At the DFT (PBEsol) level, a (010)-oriented surface of Ni₂CuAl₃ in Cmmm (film 18.4 angstroms in thickness) shows a vacuum work function of 4.7 eV. According to SCAN, an ultrathin sheet of BN (boron nitride) in P6̄m2 (2-layer stack) has a theoretical E_g of 5.0 eV. As measured, BN (P-6m2) has an optical gap of 5.83 eV (film, 1 layer, UV-vis absorption). According to DFT (PBE), a neutral As-on-Al antisite in Ba3AlAs3 in Cmce (28-atom cell) has a theoretical largest E_g near the Fermi energy of 0.442 eV and a theoretical energy gap between occupied and unoccupied states of 0.442 eV. According to r2SCAN meta-GGA, a Mn_Cd center (next to 4 S) in Cd₄S₃Se in Pmm2 (substitution level 1/16) has a theoretical largest E_g near the Fermi energy of 1.254 eV and a theoretical energy gap between occupied and unoccupied states of 1.254 eV. At the DFT (PBE) level, an I_Te center in TaMoS₂Te₂ in P6̄m2 (substitution level 1/8) (remark: doubtful: it includes the strain energy of another functional's geometry) shows an energy of substitution of -0.3 eV. According to DFT (PBEsol), an In_Zn center (site 3 of 3) in Zn₆Te₅Se in P31m (with 5.56% indium) (remark: doubtful) has a total spin moment m_s of the cell of 0.240 μB and a largest single-site spin moment (m_max) of 0.044 μB. At the DFT-LDA level, a film, in (0001) orientation, of MgO (magnesia) (~11 Å thick) shows a theoretical lowest direct bandgap of 3.513 eV. According to MACE-MPA-0 (machine-learned potential), CaMg₃O₄ in Pm3̄m has an excess enthalpy over a mechanical mixture of Fm3̄m CaO and Fm3̄m MgO of 133.5 meV atom⁻¹. At the DFT (PBEsol) level, Cs₂SnPbI₆ in P4/mmm shows an excess enthalpy over a mechanical mixture of Pm3̄m CsSnI₃ and Pm3̄m CsPbI₃ of 0.841 meV atom⁻¹. According to DFT (PBE), a neutral V_Ge center (site 1 of 3) in Sn₂Si₃Ge₅ in I4̄m2 (30-site supercell, all Δμ = 0 relative to the elemental phases) has a formation energy of 3.2 eV. According to DFT (PBE), Ti₅Al₂C₃ in R3̄m has a mean density of states in a window of roughly ±0.4 eV centred on E_F of 0.356 states/eV per atom. At the r2SCAN meta-GGA level, TiTaGe2Si2 in F222 shows a mean density of states in a window of roughly ±0.4 eV centred on E_F of 0.285 states/eV per atom. According to PET-OMat-S (machine-learned potential), Co₅NiCu₂ in P2/m has a bulk modulus of 183 GPa. At the PBEsol+D3(BJ) level, a (001)-oriented surface of Mg₄ZnO₅ in Immm (film 14.8 angstroms in thickness) shows a theoretical E_g of 1.9 eV. At the revTPSS level, InGa3P3Sb in P1 shows a mean atomic volume of 24 Å^3/atom. At the DFT-LDA level, the (10-10) surface of 4H-ZnSe in P63mc (6.9 Å film) (remark: doubtful: it includes the strain energy of another functional's geometry) shows a surface formation energy of 0.6 J m⁻². Experimentally, ZnSe (F-43m) has a surface energy of 0.6 J/m² ((110) face, fracture energy, fracture experiments). At the DFT (PBEsol) level, Na₂CdCl₄ in Pbam shows a unit cell dimension a of 6.984 Å, a lattice parameter b of 11.83 Å, a c of 3.919 Å, a density ρ of 3.079 g/cm³, an average nearest-neighbor distance ⟨d_NN⟩ of 2.664 Å and an average distance from Cd to its 6 nearest neighbors of 2.631 Å. At the DFT (PBEsol) level, a (101̄0)-oriented surface of wurtzite magnesium telluride in P6₃mc (film 15.8 angstroms in thickness) shows an ionisation energy of 5.9 eV. According to DFT (PBEsol), magnesium aluminum oxide spinel has a theoretical E_g of 5.1 eV. At the r2SCAN meta-GGA level, a Cl_O center (3-fold site) in BaPbZr₂O₆ in Pmm2 (with 8.33% chlorine) shows a theoretical largest E_g near the Fermi energy of 3.511 eV and a theoretical energy gap between occupied and unoccupied states of 0.000 eV. At the DFT (PBEsol) level, AlGaZnO₄ in Imma shows a total (electronic + ionic) dielectric constant of 10. At the DFT (PBE) level, a (100)-oriented surface of Al₃Sb₂P in I4̄m2 (film 10.6 angstroms in thickness) shows a surface formation energy of 0.6 J m⁻². At the DFT (PBEsol) level, a (100)-oriented surface of In₅As₃Sb₂ in I4̄m2 (film 8.9 angstroms in thickness) shows an electron affinity χ of 4.0 eV. According to PBEsol0, SiC (silicon carbide) in I4̄m2 (with +1% equibiaxial strain applied parallel to (001)) has a theoretical largest E_g near the Fermi energy of 2.724 eV and a theoretical energy gap between occupied and unoccupied states of 2.724 eV. As measured, unstrained SiC (6H) has a band gap of 3.0 eV (indirect, approximate).